DFT results

## rock-salt ScSe [Fm-3m], (110) surface, 3.8 Å film
DFT (LDA) results
work function: 3.42 eV

## BaIr [#166]
DFT-PBEsol results
volume: 35.5 Å³/atom

## CdGeO3 (cadmium metagermanate) [#167]
SevenNet-l3i5+D3(BJ) (machine-learned potential) results
bulk modulus: 192 GPa

## CaTi2O4 [#63], P on the O site (PO) (next to 2 Ca and 3 Ti), 1 in 24
r2SCAN+rVV10 results
density of states within about 0.4 eV of the Fermi level: 0.413 states/eV per atom

## WCr2 [#194], (10-10) surface, 12.4 Å film
DFT-HSE06 results
density of states within about 0.2 eV of the Fermi level: 0.615 states/eV per atom

## wurtzite-derived Zn2PN3
DD-PBE0 results
calculated widest gap near the Fermi level: 4.434 eV
calculated gap between filled and empty levels: 4.434 eV
experimental value: optical gap 3.7 eV (at an unstated temperature, by diffuse reflectance spectroscopy, on a powder)

## Ga2Ti2O7 [#14], (010) surface, 4.9 Å film
GAM results
electron affinity: 4.18 eV

## AgNCO [R3m], neutral H interstitial, 32-atom cell
DFT-PBEsol results
net spin moment of the cell: 1 μB
largest spin moment on one atom: 0.291 μB

## NbN (niobium mononitride) [#109], (110) surface, 5.1 Å film
DFT (LDA) results
electron affinity: 3.23 eV

## SrCu3, (11-20) film, about 10 Å thick, with Zn for the outermost Cu
DFT-r2SCAN results
work function: 3.36 eV

## Pt2B [#194], Ir on the Pt site (IrPt), 1 in 16
DFT (LDA) results
density of states within about 0.4 eV of the Fermi level: 0.506 states/eV per atom

## V2Al3 [#83], (110) surface, 8.5 Å film
DFT-r2SCAN results
density of states within about 0.2 eV of the Fermi level: 0.640 states/eV per atom

## InAlPAs [#31], (100) surface, 10.2 Å film
r2SCAN+rVV10 results
electron affinity: 4.21 eV

## MgZn4Se4Te [#44]
PET-OMat-S (machine-learned potential) results
volume: 25.4 Å³/atom

## CaLaRh4In2 [#187], (11-20) surface, 9.1 Å film
DFT-HSE06 results
calculated band gap: 0.00 eV

## Mg2Zn3SSe4 [#8], (010) surface, 8.1 Å film
HSEsol results
remark: doubtful: it includes the strain energy of another functional's geometry
surface energy: 0.48 J/m2

## Ag2GeS3 [P21/c], (001) surface, 11.7 Å film
DFT-HSE06 results
calculated band gap: 2.76 eV
experimental value: Ag2GeS3 (Cmc21): optical gap 2.04 eV (extrapolated as for an indirect gap, at an unstated temperature, by diffuse reflectance, on a polycrystalline sample)

## BaLaTi2O6 [#123], Sr on the Ba site (SrBa), 1 in 4
r2SCAN+SOC results
remark: doubtful: it includes the strain energy of another functional's geometry
substitution energy: -0.08 eV

## MnGa2S3Te [#1], neutral Ga vacancy defect (VGa) (site 1 of 2), 35-atom cell
DFT-r2SCAN results
mean outward shift of the defect site's first shell of neighbours: -0.305 Å
largest shift of a host atom: 0.971 Å

## Ba3Zn4Ga2 [C2/m]
DFT-PBEsol results
remark: doubtful: the cells may differ in a second way, such as a distortion that only some of them made, so their differences needn't come from the stated change
density of states within about 0.4 eV of the Fermi level: 0.858 states/eV per atom

## Pd5AgP [P4/mmm], Hg substituting for Ag, 1 in 4
r2SCAN+SOC results
density of states within about 0.4 eV of the Fermi level: 0.464 states/eV per atom

## In4GaAs5 [#82], (100) surface, 4.7 Å film
DFT-PBEsol results
work function: 4.33 eV

## V3W6Cr2, slab cut parallel to the (110) plane, about 8 Å thick (on the ordered crystal's own axes), with Fe for the outermost Cr
DFT-PBEsol results
calculated band gap: 0.00 eV

## CrFe2Al [#123]
DFT-r2SCAN results
net magnetic moment: 0.28 μB/atom
experimental value: CrFe2Al (Fm-3m): saturation moment per atom 0.3952 μB (2 K, SQUID)